Calculations on CdZn5S6 (Cm) (+1.6% biaxial strain in the (100) plane) with DFT-PBE yield a volume of 21.5 Å³/atom. With PET-OMat-S (machine-learned potential), we obtain for SnSi4C5 (I-4) (remark: without LO-TO splitting) a top optical phonon of 803 cm-1. Calculations on N2 W1 Zr1 (P-3m1) with WC (remark: doubtful: it includes the strain energy of another functional's geometry) yield an energy of formation of -0.96 eV/atom. With DFT (LDA), we obtain for Mg1 Se2 Zn1 (P3m1) a theoretical smallest direct gap of 1.469 eV. With RPBE, we obtain for Na2 Nb1 O6 Ta1 (P4/m) a mean electron mass of 0.44 m_e. Calculations on SbVCl4I4 (Pmmm) (+4.5% shear strain between [100] and [001]) with PBE+D3(BJ) yield a mean distance to the nearest neighbour of 2.554 Å, a shortest distance from I to its first shell of neighbours of 2.737 Å and a longest distance from I to its first shell of neighbours of 2.979 Å. With rev-vdW-DF2, we obtain for Mo3ReS4Te4 (Pm) a density of states within about 0.4 eV of the Fermi level of 0.361 states/eV per atom. With DFT (LDA), we obtain for Sc2CN (P4/mmm) an energy of formation of -1.22 eV/atom. With PET-MAD-S 1.6 (machine-learned potential), we obtain for RuCuAl (F-43m) a bulk modulus of 153 GPa. With MACE-MPA-0 (machine-learned potential), we obtain for LaH3 (Fm-3m) (+1% uniaxial strain along [110], other dimensions held) an energy relative to the unstrained cell of 0.589 meV/atom and a uniaxial stress, positive in tension of 1.734 GPa. With CHGNet 0.3.0 (machine-learned potential), we obtain for Nb3AlC2 (P63/mmc) (-2% biaxial strain in the (0001) plane) a volume of 13.4 Å³/atom. With RPBE, we obtain for Bi1 O4 Ta1 (Cmmm) (remark: doubtful: it includes the strain energy of another functional's geometry) an energy of formation of -1.95 eV/atom. With GW (G0W0 from PBEsol), we obtain for K1 Li1 O1 (F-43m) a theoretical smallest direct gap of 4.057 eV. Experimentally, Ga2S3 (Cc) has a volume of 21.34 Å³/atom (294 K, diffraction). With DFT-PBEsol, we obtain for monoclinic Ga₂S₃ a volume of 21.3 Å³/atom. In the lab, Ga2O3 (alpha (corundum, rhombohedral), R-3c) shows an electron mass of 0.316 m_e (film, along c, infrared ellipsometry). With DFT-PBEsol, we obtain for α-Ga₂O₃ a mean electron mass of 0.20 m_e. With MACE-MPA-0 (machine-learned potential), we obtain for C1 Hf1 Mo1 N1 (P3m1) a bulk modulus of 249 GPa.